Q: What does GGA-PBEsol give for ceria (CeO2) [Fm-3m] (+0.5% biaxial strain in the (111) plane) (remark: without LO-TO splitting)?
A: The highest Γ-point phonon frequency is 432 cm⁻¹.
As measured, unstrained CeO2 (cubic fluorite, Fm-3m) has a highest zone-centre phonon of 462 cm⁻¹ (powder, Raman spectroscopy).

Task: estimate the HSE result for YP5 [P21/m] (+0.8% uniaxial strain along [010]).
Answer: computed lowest direct bandgap 1.348 eV, energy difference ΔE with respect to the unstrained lattice 0.658 meV/atom and uniaxial stress (tension positive) 1.304 GPa

Task: estimate the revM06 result for CuF3 [C2/m, #12] (-2.4% biaxial strain in the (001) plane, other dimensions held).
Answer: computed band gap Eg 5.79 eV

Task: estimate the PET-OMat-S (machine-learned potential) result for SrPdRhGe2 [I-4m2, #119].
Answer: E_f -0.71 eV atom⁻¹